Simulation summary

Q: What does DFT (r2SCAN) give for Ni<sub>2</sub>La<sub>5</sub>SrN<sub>6</sub> (P4/nmm, tetragonal)?
A: The shear modulus is 53 GPa and the Young's modulus is 137 GPa.

Task: estimate the DFT (r2SCAN) result for GaFe<sub>2</sub>Cs<sub>3</sub>O<sub>6</sub> (P2<sub>1</sub>, monoclinic).
Answer: shear modulus 27 GPa and Young's modulus 70 GPa

Q: What does r2SCAN+rVV10 give for LiZn2ScS4 (P3m1)?
A: The shear modulus is 35 GPa and the Young's modulus is 90 GPa.

Q: What does r2SCAN+U give for LiFe(SO4)F (P21/c)?
A: The shear modulus is 23 GPa and the Young's modulus is 61 GPa.

Q: What does DFT (r2SCAN) give for AlRh<sub>5</sub>Mg<sub>2</sub>B<sub>2</sub> (P4/mbm, tetragonal)?
A: The shear modulus is 103 GPa and the Young's modulus is 264 GPa.

Task: estimate the r2SCAN+U result for Mo<sub>2</sub>Fe<sub>3</sub>KO<sub>11</sub> (P321, trigonal).
Answer: shear modulus 16 GPa and Young's modulus 42 GPa

Q: What does DFT (r2SCAN) give for tetragonal InAgS<sub>2</sub>?
A: The shear modulus is 15 GPa and the Young's modulus is 41 GPa.

Task: estimate the r2SCAN+U result for NaSr2LaFe2Os2O12 (P4/mmm).
Answer: shear modulus 93 GPa and Young's modulus 239 GPa

Q: What does DFT (r2SCAN) give for Al<sub>3</sub>Co<sub>2</sub>Mn<sub>2</sub> (I4/mmm, tetragonal)?
A: The shear modulus is 108 GPa and the Young's modulus is 250 GPa.

Q: What does DFT (LDA) give for beta-Ca2SiO4 (P21/c)?
A: The shear modulus is 60 GPa and the Young's modulus is 155 GPa.
When Ca2SiO4 (phase not stated) is measured, the Young's modulus is 140 GPa.

Task: estimate the DFT (r2SCAN) result for GaFe<sub>4</sub>S<sub>8</sub> (F-43m, cubic).
Answer: shear modulus 42 GPa and Young's modulus 105 GPa

Task: estimate the DFT (r2SCAN) result for RuCrLaSrO<sub>6</sub> (P2<sub>1</sub>, monoclinic).
Answer: shear modulus 73 GPa and Young's modulus 194 GPa

Task: estimate the r2SCAN+rVV10 result for In<sub>2</sub>HgTe<sub>3</sub>I<sub>2</sub> (C2, monoclinic).
Answer: shear modulus 9 GPa and Young's modulus 24 GPa

Task: estimate the r2SCAN+U result for Ni<sub>2</sub>O<sub>3</sub> (R-3, rhombohedral).
Answer: shear modulus 107 GPa and Young's modulus 275 GPa

Q: What does DFT (r2SCAN) give for Co6Pt2C (Fm-3m)?
A: The shear modulus is 111 GPa and the Young's modulus is 287 GPa.

Task: estimate the r2SCAN+U result for FeBiBa<sub>2</sub>O<sub>6</sub> (Fm-3m, cubic).
Answer: shear modulus 84 GPa and Young's modulus 210 GPa

Task: estimate the DFT (r2SCAN) result for Pd<sub>2</sub>Fe (Pnma, orthorhombic).
Answer: shear modulus 55 GPa and Young's modulus 151 GPa

Q: What does r2SCAN+U give for SrV<sub>2</sub>O<sub>10</sub>P<sub>2</sub> (Fdd2, orthorhombic)?
A: The shear modulus is 67 GPa and the Young's modulus is 169 GPa.

Q: What does DFT (r2SCAN) give for Al<sub>2</sub>Ni (Fm-3m, cubic)?
A: The shear modulus is 57.6 GPa and the Young's modulus is 150 GPa.

Task: estimate the DFT (r2SCAN) result for Co<sub>7</sub>FeLi<sub>8</sub>Ge<sub>8</sub> (P-4m2, tetragonal).
Answer: shear modulus 29 GPa and Young's modulus 73 GPa

Q: What does DFT (r2SCAN) give for In<sub>6</sub>RbCs<sub>2</sub> (P4/mmm, tetragonal)?
A: The shear modulus is 6 GPa and the Young's modulus is 16 GPa.

Q: What does DFT (r2SCAN) give for CoRh2 (Pnma)?
A: The shear modulus is 116 GPa and the Young's modulus is 302 GPa.

Q: What does DFT (r2SCAN) give for Na6Li6Hf4Ti3S18 (P-1)?
A: The shear modulus is 33 GPa and the Young's modulus is 81 GPa.

Task: estimate the r2SCAN+U result for MgVSiO4 (Imma).
Answer: shear modulus 117 GPa and Young's modulus 294 GPa

Task: estimate the DFT (r2SCAN) result for MnCuN (P4/mmm, tetragonal).
Answer: shear modulus 90 GPa and Young's modulus 226 GPa

Q: What does DFT (r2SCAN) give for Al<sub>9</sub>Ga<sub>6</sub>PtSc<sub>16</sub> (Fm-3m, cubic)?
A: The shear modulus is 36 GPa and the Young's modulus is 95 GPa.

Q: What does DFT (r2SCAN) give for SiO<sub>2</sub> (I-43m, cubic)?
A: The shear modulus is 24 GPa and the Young's modulus is 51 GPa.
When SiO2 (P3121) is measured, the shear modulus is 44.3 GPa (295 K, Voigt-Reuss-Hill average of measured elastic constants). When SiO2 (amorphous, vitreous silica) is measured, the Young's modulus is 72 GPa.

Task: estimate the DFT (r2SCAN) result for YLaH<sub>4</sub> (P4/mmm, tetragonal).
Answer: shear modulus 46 GPa and Young's modulus 115 GPa

Q: What does DFT (r2SCAN) give for V<sub>2</sub>MnS<sub>3</sub> (R-3c, rhombohedral)?
A: The shear modulus is 57 GPa and the Young's modulus is 141 GPa.

Task: estimate the r2SCAN+U result for Ti<sub>2</sub>NiHgO<sub>6</sub> (R-3, rhombohedral).
Answer: shear modulus 38 GPa and Young's modulus 108 GPa

Q: What does DFT (r2SCAN) give for RuBaKF<sub>6</sub> (I-4, tetragonal)?
A: The shear modulus is 7 GPa and the Young's modulus is 19 GPa.

Task: estimate the DFT (r2SCAN) result for Sc<sub>2</sub>Be<sub>2</sub>CO<sub>3</sub> (P2<sub>1</sub>, monoclinic).
Answer: shear modulus 101 GPa and Young's modulus 245 GPa